## NbReMo2Se8 [Pmm2]
HSE06 hybrid DFT results
calculated band gap: 0.00 eV

## Nb7Cu [P4/mmm], on the lattice of Nb7Au
HSE06 hybrid DFT results
calculated band gap: 0.00 eV

## MoHf3 [Immm]
HSE06 hybrid DFT results
calculated band gap: 0.00 eV

## La4PAsSb2 [P2/m], +1% uniaxial strain along [001]
HISS+SOC results
calculated band gap: 0.00 eV

## Al2Ga3BP6 [Pmm2]
PBEsol+D3 results
calculated band gap: 0.78 eV

## AgCuB2O4 [C2]
HSE06+D3 results
calculated band gap: 3.47 eV

## Al2RuTi [P-6m2]
HSE06 hybrid DFT results
calculated band gap: 0.00 eV

## ZnCaSrAs2 [Cmc2_1], -0.8% biaxial strain in the (100) plane
rev-vdW-DF2 results
calculated band gap: 0.69 eV

## B3 BeS
r2SCAN+D3(BJ) results
calculated band gap: 3.57 eV
experiment: band gap 5.5 eV

## W2TaSi6 [C222]
HISS results
calculated band gap: 0.00 eV

## Ga2Au2ZrBa [Amm2]
HSE06 hybrid DFT results
calculated band gap: 0.00 eV

## Ba2AuO2Cl [R-3m]
revTPSS results
calculated band gap: 2.43 eV

## Ga2Al2SrBaO8 [P-3], -0.5% biaxial strain in the (0001) plane
DD-RSH-CAM results
calculated band gap: 7.54 eV

## Ti4C2SnP [P-6m2]
HSE06 hybrid DFT results
calculated band gap: 0.00 eV

## alpha-V2Zn3O8
DD-RSH-CAM+SOC results
calculated band gap: 6.10 eV
experiment: band gap 2.96 eV (powder, UV-vis absorption edge with integrating sphere)

## PtLaAsO [P4/nmm]
HISS+SOC results
calculated band gap: 0.00 eV

## Al3CuNiPt [P3m1], +2.4% uniaxial strain along [1-100]
SOGGA11 results
calculated band gap: 0.00 eV

## Si2ZrTiO8 [Imm2]
optB88-vdW+U results
calculated band gap: 2.39 eV

## CuAuLa2 [Pm]
HSE06 hybrid DFT results
calculated band gap: 0.00 eV

## NiBi2 [C2/m]
LDA (VWN) results
calculated band gap: 0.00 eV

## GaBiAg2Se4 [I-4], on the lattice of Ag2InGaSe4
PBE0 results
calculated band gap: 2.44 eV

## Ba2Sr2SSe3 [Pmmm]
rMS-RPBEl results
calculated band gap: 2.59 eV

## CuAuZnGeTe4 [I-4]
HSE06 hybrid DFT results
remark: doubtful
calculated band gap: 0.43 eV

## 2H-NiBaO3
HSE06 hybrid DFT results
calculated band gap: 3.25 eV

## GaKAsH [P3m1]
DFT-LDA results
calculated band gap: 1.12 eV

## BiSnPd4 [F-43m]
HSE06 hybrid DFT results
calculated band gap: 0.00 eV

## In2HgCu2Se5 [Cm]
N12-SX results
calculated band gap: 0.35 eV

## Pb4Al4Sc3Y [Cm]
rev-vdW-DF2 results
calculated band gap: 0.00 eV

## Sb6S2Se2Te5 [C2/m]
HISS results
calculated band gap: 0.69 eV

## CuCeOSe [P4/nmm]
HSE06 hybrid DFT results
remark: doubtful
calculated band gap: 2.34 eV

## SrNaAs [F-43m], on the lattice of NaSrP
r2SCAN meta-GGA results
calculated band gap: 1.99 eV

## YSi2 [C2/m]
HSE06 hybrid DFT results
calculated band gap: 0.00 eV
experiment: YSi2 (phase not stated): band gap 0 eV (metallic, no gap)